Computed values

Compound & Symmetry & Theory & Volume [Å³ per atom] & observed \\
\hline
Sc$_{7}$Sb$_{2}$Te$_{2}$ & Imm2 & r²SCAN+rVV10 & 23.6 & - \\
CaY$_{2}$NS$_{2}$ & P$\bar{3}$m1 & r²SCAN & 19.1 & - \\
Sc2TlP & P63/mmc & r²SCAN+rVV10 & 21.8 & - \\
Mg$_{4}$HgCd$_{8}$Zn$_{3}$Te$_{16}$ & I$\bar{4}$ & HSEsol & 32.5 & - \\
CdBeS$_{2}$ & Pna2$_{1}$ & HSE06+D3 & 18.3 & - \\
W$_{11}$Al$_{4}$ & P4$_{2}$/mnm & r²SCAN & 15.4 & - \\
Mn$_{3}$FeGa$_{4}$ & P4/mmm & r²SCAN & 13.8 & - \\
Ca$_{2}$CdP$_{2}$ & Cmc2$_{1}$ & r²SCAN+rVV10 & 23.4 & volume 23.95 Å³/atom (296 K, diffraction) \\
delta′-LiAl$_{3}$ & Pm$\bar{3}$m & r²SCAN & 16.0 & - \\
sodium metaniobate & R3c & HSEsol & 11.7 & volume 11.93 Å³/atom (84 K, diffraction) \\
Al6C3N2 & R-3m & r²SCANh & 11.1 & volume 11.08 Å³/atom (diffraction) \\
InSb$_{2}$Se$_{3}$ & P$\bar{3}$m1 & r²SCAN+rVV10 & 27.5 & - \\